First-principles data

| Formula | Symmetry | Case | Method | Calculated smallest direct gap [eV] | expt. |
|---|---|---|---|---|---|
| rhombohedral Li2NbBiO6 (lithium niobium bismuth oxide) | R-3 | uniaxial strain ε = +1.5% along [0001] | DFT (PBEsol) | 1.702 | - |
| 3C-SiC | - | +3.6% strain along the [110] axis, no transverse cell relaxation | DFT (r2SCAN) | 4.668 | unstrained SiC (cubic, F-43m): smallest direct gap 6.0 eV (300 K) |
| LiAg3H4F8 | R-3m | at 1.5 GPa | PBE0@PBE | 4.670 | - |
| TlInS2-III | P63/mmc | - | DFT (r2SCAN) | 1.716 | TlInS2 (monoclinic layered, C2/c): smallest direct gap 2.28 eV (300 K, optical measurements) |
| α-GaN | - | at a pressure of 3 GPa | DFT (PBE) | 1.825 | GaN (P63mc) at ambient pressure: band gap 3.4 eV (bulk) |
| orthorhombic ScNbN2O | Cmmm | uniaxial strain ε = +2% along [010] | PW91 | 1.672 | - |
| BaHfTi2O7 | Imma | at 12 GPa | hybrid DFT (HSE06) | 4.218 | - |
| NaLaTi2O6 | I-42m | - | PBE0 | 4.362 | - |
| half-Heusler TiPtSn | F-43m | +3% biaxial strain in the (001) plane | GW (G₀W₀@PBE) | 1.532 | - |
| hexagonal ScAl3C3 (scandium aluminum carbide) | P63/mmc | uniaxial strain ε = +1% along [0001] | HSE03 | 2.171 | - |
| cubic BaTiO3 | Pm-3m | uniaxial strain ε = +3% along [001] | GW (G₀W₀@PBEsol) | 3.222 | unstrained BaTiO3 (Pm-3m): band gap 3.41 eV (thermal gap from high-temperature equilibrium conductivity (above 600 C), conductivity minimum vs PO2) |
| tetragonal ordered Ge0.5Si0.5O2 | I41md | - | HSE06@PBE | 4.995 | - |